formula	symmetry	observed	method	E$_{f}$ [eV atom⁻¹]
Y$_{5}$Pd$_{14}$	P4/m, #83	-	DFT (r2SCAN)	-0.8
ScAl$_{3}$O$_{6}$	Pna2$_{1}$, #33	-	DFT (r2SCAN)	-3.4
MnAl$_{4}$Cr$_{3}$O$_{12}$	P$\bar{1}$, #2	-	r2SCAN+U	-2.8
wurtzite InSb	-	InSb (F-43m): formation enthalpy -30.5 kJ/mol	r2SCAN+rVV10	-0.2